First-principles data

At the HISS level, Sc$_4$As$_3$S (Cmmm, orthorhombic) (+1% biaxial strain parallel to (001)) shows a volume per atom of 19.9 Å³ per atom.

As measured, unstrained Ca2SiO4 (P21/c) has a volume of 12.37 Å³/atom (diffraction). According to r2SCAN+D4, K2NiF4-type calcium orthosilicate (-1% biaxial strain parallel to (100)) has a volume per atom of 10.4 Å³ per atom.

According to DFT-LDA, Al$_2$Ru (Fddd, orthorhombic) (+1.5% strain applied along the [010] axis) has a volume per atom of 13.5 Å³ per atom.

According to GGA-PBEsol, La$_4$MgCa$_5$ (P2/m, monoclinic) has a volume per atom of 36.0 Å³ per atom.

According to CHGNet 0.3.0 (machine-learned potential), PbIn$_2$Br$_2$I$_2$ (C2/m, monoclinic) (+2.4% biaxial strain parallel to (100)) has a volume per atom of 40.4 Å³ per atom.

At the GGA-PBEsol level, AlGa$_4$BP$_6$ (P3m1, trigonal) shows a volume per atom of 18.7 Å³ per atom.

According to r²SCAN, LaAgSi (I41md) (-2.4% biaxial strain in the (001) plane) has a volume per atom of 23.1 Å³ per atom.

Experimentally, Rb2SnCl6 (Fm-3m) has a volume of 28.94 Å³/atom (diffraction). According to GGA-PBEsol, vacancy-ordered double perovskite rubidium hexachlorostannate(IV) (Fm$\bar{3}$m, cubic) has a volume per atom of 28.6 Å³ per atom.

At the GGA-PBEsol level, Ir$_2$ZnS$_4$ (Fd$\bar{3}$m, cubic) shows a volume per atom of 17.5 Å³ per atom.

Experiment gives TiB (Pnma) a volume of 10.67 Å³/atom (diffraction). At the SevenNet-l3i5 (machine-learned potential) level, titanium monoboride (TiB) (P2$_1$/m, monoclinic) shows a volume per atom of 10.7 Å³ per atom.

According to MACE-MPA-0 (machine-learned potential), Al$_2$BPAs$_2$ (P3m1, trigonal) has a volume per atom of 19.5 Å³ per atom.

According to HSE06+D3(BJ), LuScCCl2 (P2/m) has a volume per atom of 18.5 Å³ per atom.

Experimentally, AuCu (P4/mmm) has a volume of 14.39 Å³/atom (diffraction). According to GGA-PBEsol, L10 AuCu (P4/mmm) has a volume per atom of 14.2 Å³ per atom.

Experiment gives NaGaO2 (Pna21) a volume of 13.12 Å³/atom (diffraction). At the GGA-PBEsol level, NaGaO2 (I-42d) shows a volume per atom of 13.0 Å³ per atom.

When BiBaO2I (Cmcm) is measured, the volume is 24.69 Å³/atom (diffraction). At the GGA-PBEsol level, BiBaO$_2$I (I4mm, tetragonal) shows a volume per atom of 23.7 Å³ per atom.

According to r2SCAN+rVV10+SOC, GaAgCsFrCl$_6$ (F$\bar{4}$3m, cubic) has a volume per atom of 26.7 Å³ per atom.

According to r2SCAN+SOC, Ag$_4$PdY (R3m, rhombohedral) has a volume per atom of 18.9 Å³ per atom.

Experiment gives PtAs2 (Pa-3) a volume of 17.70 Å³/atom (diffraction). At the PET-OMAD-S (machine-learned potential) level, platinum diarsenide (PtAs$_2$) (C2/c, monoclinic) shows a volume per atom of 19.9 Å³ per atom.

Experiment gives unstrained PdSi (Pnma) a volume of 14.51 Å³/atom (diffraction). At the MS0 level, orthorhombic palladium monosilicide (-3.6% strain applied along the [001] axis) shows a volume per atom of 14.4 Å³ per atom.

At the rev-vdW-DF2 level, Zr$_3$C$_2$ (P$\bar{3}$m1, trigonal) (+1.5% biaxial strain parallel to (11$\bar{2}$0)) shows a volume per atom of 15.8 Å³ per atom.

According to MACE-MPA-0 (machine-learned potential), RbCs$_3$H$_4$Se$_4$ (P1, triclinic) (remark: doubtful: it relaxed to a cell whose proportions differ from the given one's by over 8%) has a volume per atom of 32.2 Å³ per atom.

According to r²SCAN, zirconium disulphide (ZrS$_2$) (C2/m, monoclinic) has a volume per atom of 23.2 Å³ per atom.

At the HISS level, AlGaBa (P4/nmm, tetragonal) shows a volume per atom of 27.9 Å³ per atom.

According to PET-OMat-S (machine-learned potential), GaIn$_4$AsSb$_4$ (Imm2, orthorhombic) (pressurized to 6 GPa) has a volume per atom of 30.1 Å³ per atom.

At the r2SCAN+D3(BJ) level, NbSe$_2$I$_2$ (C2/m, monoclinic) shows a volume per atom of 30.3 Å³ per atom.

According to PET-MAD-S 1.6 (machine-learned potential), Al3As2Sb (P3m1) (+1% biaxial strain in the (0001) plane) has a volume per atom of 25.4 Å³ per atom.

At the PET-OMat-S (machine-learned potential) level, CuAg$_2$W (P4/mmm, tetragonal) shows a volume per atom of 15.6 Å³ per atom.

At the GGA-PBEsol level, TlLaNa$_2$I$_6$ (R3, rhombohedral) (pressurized to 1 GPa) shows a volume per atom of 39.0 Å³ per atom.

According to HSE, Ni$_8$V$_3$Nb (Immm, orthorhombic) (+1% biaxial strain parallel to (001)) has a volume per atom of 11.8 Å³ per atom.

At the r2SCAN+SOC level, Ti2VB2 (P4/mbm) shows a volume per atom of 11.1 Å³ per atom.

According to r²SCAN, LaAcAg$_2$Se$_4$ (P2/m, monoclinic) has a volume per atom of 27.0 Å³ per atom.

According to r2SCAN+D3(BJ), Ta$_2$ZnCaN$_2$O$_4$ (I$\bar{4}$2m, tetragonal) has a volume per atom of 11.6 Å³ per atom.